Calculated properties

Q: What does PBEsol give for Sr$_2$InTaO$_6$ (space group C2/m)?
A: The calculated band gap is 4.02 eV.
Experiment gives Sr2InTaO6 (P21/c) a band gap of 3.84 eV (powder, diffuse reflectance).

Task: estimate the PBEsol+DMFT result for NbNiIrPt (space group Pmmm).
Answer: calculated band gap 0.00 eV

Task: estimate the HSE06 result for Cd$_5$Se$_3$Te$_2$ (space group Imm2).
Answer: calculated band gap 1.30 eV
Experiment gives CdSe0.6Te0.4 (hexagonal, P63mc) a band gap of 1.55 eV (film, optical absorption).

Task: estimate the optB88-vdW result for WMo2Se2Te4 (space group P3m1) (+2% biaxial strain in the (0001) plane, other dimensions held).
Answer: calculated band gap 0.24 eV

Q: What does r²SCAN+D4 give for CsCl-type KH (space group Pm-3m) (-1.2% biaxial strain in the (001) plane)?
A: The calculated band gap is 2.83 eV.

Q: What does AM05 give for Mg$_2$CdHg$_4$S$_7$ (space group R3m)?
A: The calculated band gap is 0.38 eV.

Task: estimate the r²SCAN+rVV10 result for loellingite iron diarsenide.
Answer: calculated band gap 0.48 eV
Experimentally, it has a band gap of 0.2 eV (marcasite).

Task: estimate the rev-vdW-DF2 result for HfSn$_3$S$_6$Se$_2$ (space group C2/m).
Answer: calculated band gap 0.18 eV